Calculated properties

wolframite-type InVO4 (space group P2/c), C substituting for O (4-fold site), 1 in 32 by DD-RSH-CAM (remark: doubtful: the cells may differ in a second way, such as a distortion that only some of them made, so their differences needn't come from the stated change) → theoretical widest gap in the density of states around EF 2.929 eV, theoretical energy gap between occupied and unoccupied states 2.929 eV
Be2 S1 Se4 Zn3 (space group I-4m2), neutral antisite zinc on the sulfur sublattice, 50-atom host supercell by DD-r2SCANH (remark: doubtful) → theoretical widest gap in the density of states around EF 1.696 eV
Gd2 O3 (space group Ia-3), ruthenium-on-gadolinium substitution (site 1 of 2), 1 in every 16 substituted by HSE (remark: doubtful) → theoretical widest gap in the density of states around EF 2.474 eV [observed: undoped Gd2 O3 (Ia-3): band gap 5.2 eV]
N2 Sc1 Y1 (space group Pmm2), neutral vacant scandium site (site 2 of 4), 32-atom host supercell by HSE (remark: doubtful: the moment doesn't fit the electron count, so bands are partly filled on this k-mesh) → theoretical widest gap in the density of states around EF 0.584 eV, theoretical energy gap between occupied and unoccupied states 0.000 eV, net μ_spin per cell 1.75 μB, largest on-site spin moment 0.379 μB
Ge1 Li1 Se2 (space group P-1), bismuth-on-germanium substitution (site 3 of 3), 1 in every 6 substituted by HSE (remark: doubtful) → theoretical widest gap in the density of states around EF 0.765 eV [observed: undoped Ge1 Li1 Se2 (P-1): band gap 2.08 eV (UV-visible-NIR diffuse reflectance)]
wolframite-type NiMoO4 (space group P2/c) by r2SCAN+rVV10 (remark: not the ground state) → theoretical widest gap in the density of states around EF 1.326 eV, theoretical energy gap between occupied and unoccupied states 1.326 eV [observed: band gap 1.7 eV (polycrystal, 295 K, optical reflectance edge)]
Ba2MgF6 (space group P-3m1), neutral O interstitial, 27-atom cell by r²SCAN → theoretical widest gap in the density of states around EF 4.610 eV, theoretical energy gap between occupied and unoccupied states 4.610 eV
I1 K1 O3 (space group R3c) by GW (G₀W₀@HSE06) → theoretical widest gap in the density of states around EF 5.358 eV, theoretical energy gap between occupied and unoccupied states 5.358 eV [observed: I1 K1 O3 (P1): optical gap 4.02 eV (single crystal, 298 K, optical absorption edge)]
Ag1 C6 F5 (space group Cmcm), boron-on-carbon substitution (site 1 of 4), dopant: B, 4.17% by HSE06+D3 → theoretical widest gap in the density of states around EF 2.361 eV, theoretical energy gap between occupied and unoccupied states 1.360 eV, net μ_spin per cell 1 μB, largest on-site spin moment 0.196 μB
Mo4S5Te3 (space group Pm), neutral Te-on-S antisite (site 5 of 5), 24-atom cell by LDA → theoretical widest gap in the density of states around EF 0.644 eV, theoretical energy gap between occupied and unoccupied states 0.644 eV
F4 Li1 Y1 (space group I41/a), lanthanum-on-yttrium substitution, 1 in every 4 substituted by HSE → theoretical widest gap in the density of states around EF 10.07 eV, theoretical energy gap between occupied and unoccupied states 10.07 eV [observed: undoped F4 Li1 Y1 (scheelite, I41/a): band gap 10.0 eV]
ordered Sn0.5Ge0.5Se (space group P3m1), neutral vacant selenium site (site 3 of 6), 36-atom host supercell by HSE → theoretical widest gap in the density of states around EF 0.443 eV, theoretical energy gap between occupied and unoccupied states 0.443 eV
Br6 Cs1 Sb1 Sr1 (space group P312), neutral vacant bromine site, 27-atom host supercell by HSE → theoretical widest gap in the density of states around EF 1.897 eV, theoretical energy gap between occupied and unoccupied states 1.897 eV, net μ_spin per cell 1 μB, largest on-site spin moment 0.569 μB
BeZn2STe2 (space group P63mc), Se substituting for S, 1 in 8 by HSE → theoretical widest gap in the density of states around EF 1.544 eV, theoretical energy gap between occupied and unoccupied states 1.544 eV
AuGaS2 (space group Cc), Sn substituting for Ga, 1 in 8 by B3LYP → theoretical widest gap in the density of states around EF 1.123 eV, theoretical energy gap between occupied and unoccupied states 1.123 eV, net μ_spin per cell 1 μB, largest on-site spin moment 0.176 μB
C1 Cu1 N1 S1 (space group P63mc) by HSE06+D3(BJ) → theoretical widest gap in the density of states around EF 3.215 eV, theoretical energy gap between occupied and unoccupied states 3.215 eV [observed: band gap 3.6 eV]